First-principles data

C7H5O2I (P2_1, monoclinic)
functional: r2SCAN+rVV10
energy separation ΔE to the next valence band: 0.00 eV

B6CrZr2 (P6/mmm, hexagonal)
functional: r2SCAN
zirconium 4d density of states at the Fermi energy per eV per zirconium atom: 0.22
chromium 3d density of states at the Fermi energy per eV per chromium atom: 0.57
boron 2p density of states at the Fermi energy per eV per boron atom: 0.046

MgMoO4 (P2/c, monoclinic)
functional: r2SCAN shifted to the HSE06 gap
589 nm index of refraction with vibration direction nearly normal to (001): 2.22
b-axis refractive index at 589 nm: 2.26
n (λ = 589 nm, E at 7° to a): 2.27
measured: MgMoO4 (C2/m): refractive index = 1.84 (powder, at 589 nm, greatest principal value, grain immersion in white light)

Se3Te2Tl2 (C2/m, monoclinic)
functional: r2SCAN+rVV10
average imaginary part of the interband relative permittivity (800–2500 nm): 4.1

C10H10N2 (Fdd2, orthorhombic)
functional: r2SCAN+rVV10
E above hull: 147 meV/atom
cohesion energy: 5.05 eV/atom
calculated density: 1.35 g/cm³

BrMnS2Sb (C2/m, monoclinic)
functional: r2SCAN+rVV10
manganese 3d occupation number per atom: 5.3
centroid of the occupied Mn 3d PDOS (E_VBM = 0): -2.76 eV
antimony 5s occupation number per atom: 1.9
centroid of the occupied Sb 5s PDOS (E_VBM = 0): -8.47 eV
antimony 5p occupation number per atom: 2.3
sulfur 3p occupation number per atom: 4.7

AgF8Hg2Y (I422, tetragonal)
functional: r2SCAN
formation energy: -2.5 eV/atom

AsBaN (C2/m, monoclinic)
functional: r2SCAN+rVV10
reflectance (λ = 450 nm): 28 %
reflectance (λ = 550 nm): 18 %
reflectance (λ = 633 nm): 18 %
reflectance (λ = 650 nm): 19 %

Ca9Sn5 (R-3, rhombohedral)
functional: r2SCAN
volume per atom: 32 Å3/atom

BiPt9Sn2 (P4/mmm, tetragonal)
functional: r2SCAN
lightness in the CIE L*a*b* color space: 82
CIELAB red-green coordinate a*: 1
CIELAB b* (+ yellow, − blue): 1
chroma C*: 2

Mo6NbV (Amm2, orthorhombic)
functional: r2SCAN
absorptive part of the interband relative permittivity at 3 eV: 21
absorptive part of the interband relative permittivity at 5 eV: 18

Hf3Zr3ZnSb2 (P-62m)
functional: r2SCAN
ħω_p (intraband, unscreened): 2.66 eV
minimum principal-axis bare plasma energy ħω_p,min: 1.58 eV
lowest plasmon frequency: 17.36 eV
solar absorptance α_s (opaque): 48 %
VLT (10 nm film): 23 %
bandwidth of hyperbolic dispersion: 0.00 eV

CrMgO5P (C2/c, monoclinic)
functional: r2SCAN+U
calculated E_g (direct): 2.48 eV

AuS3ScSn (Pnma, orthorhombic)
functional: r2SCAN
non-SOC r2SCAN band gap: 0.34 eV

AgCaGa2Pt (P4/nmm, tetragonal)
functional: r2SCAN
ħω_p (intraband, unscreened): 5.43 eV
minimum principal-axis bare plasma energy ħω_p,min: 4.33 eV
lowest plasmon frequency: 11.87 eV
plasmonic quality factor −ε_1/ε_2 at 633 nm: 1.0
solar absorptance α_s (opaque): 28 %
VLT (10 nm film): 34 %

Au4BaIn4 (P4_2/nmc, tetragonal)
functional: r2SCAN
ω_p: 4.63 eV
rms band velocity at the Fermi level: 6.98 ×10⁵ m/s
electrical resistivity times electron MFP: 17.5 ×10⁻¹⁶ Ω m²
lowest plasma frequency ω_p: 4.07 eV
maximum plasma energy ħω_p: 4.89 eV
ρλ product along the best axis: 15.8 ×10⁻¹⁶ Ω m²